Ba7 Ir6 O19 in C2/m, #12 was studied in r²SCAN, where its formation energy per atom equals -1.90 eV/atom.
PuO2(OH)2·4H2O in P1 was studied in r2SCAN+rVV10, where its calculated E$_{g}$ equals 1.52 eV.
F4 Ni1 Sn1 in Fdd2, #43 was studied in r2SCAN+U, where its density equals 5.02 g/cm³ and its formation energy ΔE$_{cp}$ relative to the most competing phases equals 138 meV atom⁻¹.
Within r²SCAN, LaNiH7 in P63/mmc is found to have a mean atomic volume of 7.9 A^3/atom.
Cs2 Cu1 Se4 Zn2 in Ibam, #72 was studied in r2SCAN+rVV10, where its density equals 5.19 g/cm³, its formation energy ΔE$_{cp}$ relative to the most competing phases equals 57 meV atom⁻¹ and its crystal binding energy relative to isolated atoms equals 3.12 eV/atom.
Measurements on NiFe2O4 (inverse spinel, Fd-3m) find a saturation moment per atom of 0.329 μB (extrapolated to 0 K). inverse spinel nickel ferrite in Imma, #74 was studied in r²SCAN, where its magnetization M equals 0.29 Bohr magnetons per atom.
Within r²SCAN, Cu1 F2 Rb1 in Pa$\bar{3}$, #205 (non-spin-polarized) is found to have a formation energy per atom of -2.01 eV/atom.
Co1 F6 Fe1 in P4/mmm, #123 was studied in r2SCAN+U, where its maximum magnetic moment on an individual atom equals 4.06 μ_B, its magnetic polarization J equals 0.00 T and its energy gain of the FM state over the most stable alternative spin configuration equals -209 meV per magnetic atom.
Fe4 Li3 Mn1 O8 in P1, #1 was studied in r²SCAN (remark: the magnetic order is undecided), where its magnetic polarization J equals 0.25 T, its spin polarization ratio at the Fermi energy (absolute value) equals 50 % and its energy gain of the FM state over the most stable alternative spin configuration equals -280 meV per magnetic atom.
La2Al2Si3 in R-3m was studied in r²SCAN, where its density equals 4.08 g/cm³, its formation energy ΔE$_{cp}$ relative to the most competing phases equals 131 meV atom⁻¹, its crystal binding energy relative to isolated atoms equals 4.66 eV/atom and its D(E$_{F}$) equals 0.31 per eV per atom.
Hf2Ga2Sn in Fdd2 was studied in r²SCAN, where its formation energy per atom equals -0.38 eV/atom.
Within r²SCAN, Cu5 S4 Sc1 in Pm, #6 is found to have a calculated E$_{g}$ of 0.83 eV.
Measurements on CrNiAs (P-62m) find an ordered moment of 1.25 μB (powder, for Cr, neutron diffraction) and a saturation moment per atom of 0.3713 μB (powder, 4.2 K, SQUID magnetometry). Within GGA-PBE, CrNiAs in P4/nmm is found to have a maximum magnetic moment on an individual atom of 2.62 μ_B, a magnetic polarization J of 0.85 T, a spin polarization ratio at the Fermi energy (absolute value) of 24 % and an energy gain of the FM state over the most stable alternative spin configuration of 37.3 meV per magnetic atom.
Ba3 Ir4 Sn4 in I$\bar{4}$3m, #217 was studied in r²SCAN, where its magnetization M equals 0.00 Bohr magnetons per atom.
Br1 Fe1 Y1 in P$\bar{3}$m1, #164 was studied in PBEsol+DMFT at 600 K, paramagnetic, where its m*/m$_{band}$ (DMFT) equals 1.7, its DMFT Sommerfeld coefficient per mole of formula units equals 13.1 mJ/(mol K²), its highest DMFT-calculated instantaneous local moment along the quantization axis equals 1.88 μ_B, its largest screened local moment along one axis from paramagnetic DMFT equals 0.7 μ_B and its band gap of the paramagnetic state from DMFT equals 0.0 eV.
Within r²SCAN, Cr2Be3Ga in R-3m (no spin) is found to have a density of 5.66 g/cm³, a crystal binding energy relative to isolated atoms of 3.55 eV/atom and a D(E$_{F}$) of 0.32 per eV per atom.
Within r2SCAN+U, As2 Ga1 Mo1 O9 in P4cc, #103 is found to have a formation energy per atom of -1.71 eV/atom.
F6 Li2 Pd1 in Pnnm, #58 was studied in r2SCAN+rVV10, where its formation energy per atom equals -2.32 eV/atom.
trinickel tetraselenide (Ni$_{3}$Se$_{4}$) in Fd$\bar{3}$m, #227 was studied in r²SCAN, where its K$_{0}$ equals 88 GPa.
β-NiO(OH) in C2/m was studied in r2SCAN+U, where its magnetization M equals 0.00 Bohr magnetons per atom.
Within r2SCAN+U, Ba$_{2}$VO(PO$_{4}$)$_{2}$·H$_{2}$O in Cm, #8 is found to have a formation energy per atom of -2.65 eV/atom.
Within r2SCANh, Cs2 F6 Hg1 Pb1 in Fm$\bar{3}$m, #225 is found to have a mean atomic volume of 20.7 A^3/atom.
Ba4O3F2 in C2/m was studied in r²SCAN, where its magnetization M equals 0.00 Bohr magnetons per atom.
Within r2SCAN+rVV10, As2 Cs2 Pd1 in Cmcm, #63 (non-spin-polarized) is found to have a mean atomic volume of 33.1 A^3/atom.